Computed values

We ran r2SCAN on LaRhPd (No. 74) and found that its volume per atom is 19.2 Å³ per atom.

When YPtAg (No. 2) is calculated with r2SCAN, the volume per atom is 20.4 Å³ per atom.

We ran r2SCAN on Pd₈SbTe₂ (No. 12) and found that its volume per atom is 17.3 Å³ per atom.

When VFe3Al2 (Cmmm) is calculated with r2SCAN, the volume per atom is 12.0 Å³ per atom.

Measurements on Tm2SiO5 (P21/c) find a volume of 12.20 Å³/atom (diffraction). When Tm2SiO5 (P21/c) is calculated with r2SCAN, the volume per atom is 12.1 Å³ per atom.

When BiSnSe₂I (No. 11) is calculated with r²SCAN+rVV10, the volume per atom is 37.5 Å³ per atom.

When LaRhPtAs₂ (No. 129) is calculated with r2SCAN, the volume per atom is 19.3 Å³ per atom.

When AgSbTeSe (No. 123) is calculated with r²SCAN+rVV10, the volume per atom is 25.4 Å³ per atom.

When C19H16N4S (P-1) is calculated with r²SCAN+rVV10, the volume per atom is 9.5 Å³ per atom.

When La₃Pd₃Ge₈ (No. 12) is calculated with r2SCAN, the volume per atom is 21.0 Å³ per atom.

We ran r²SCAN+rVV10 on NiCo₂Te₆ (No. 162) and found that its volume per atom is 22.6 Å³ per atom.

We ran r2SCAN on Zr₃RhPt₂ZnIn₂ (No. 38) and found that its volume per atom is 18.6 Å³ per atom.

When YPdPtAl (No. 187) is calculated with r2SCAN, the volume per atom is 18.7 Å³ per atom.

When La2Pd6Si (R-3m) is calculated with r2SCAN, the volume per atom is 18.7 Å³ per atom.

We ran r2SCAN on TiPt5Sb (P4/mmm) and found that its volume per atom is 17.0 Å³ per atom.

We ran r2SCAN on Li₂Sr₆Cd (No. 69) and found that its volume per atom is 42.9 Å³ per atom.

In experiments on C6H5NO7PbS (P-1), the volume is 11.38 Å³/atom (295 K, diffraction). When C6H5NO7PbS (P-1) is calculated with r²SCAN+rVV10, the volume per atom is 10.8 Å³ per atom.

We ran r²SCAN+rVV10 on Li₃Y₂PaTe₆ (No. 12) and found that its volume per atom is 28.6 Å³ per atom.

We ran r²SCAN+rVV10 on SrPa₂Cl₁₁ (No. 140) and found that its volume per atom is 33.2 Å³ per atom.

We ran r2SCAN on SrGa₂Al₂ (No. 139) and found that its volume per atom is 20.9 Å³ per atom.

When CaLaRhPd (No. 38) is calculated with r2SCAN, the volume per atom is 23.4 Å³ per atom.

Experiment gives V2O3 (R-3c) a volume of 9.86 Å³/atom (diffraction). When V₂O₃ (No. 1) is calculated with r²SCAN+U, the volume per atom is 9.7 Å³ per atom.

When ordered KI₀.₂₅Br₀.₇₅ (No. 65) is calculated with r²SCAN+rVV10, the volume per atom is 37.0 Å³ per atom.

When Ag₈InGa₂ (No. 12) is calculated with r2SCAN, the volume per atom is 17.4 Å³ per atom.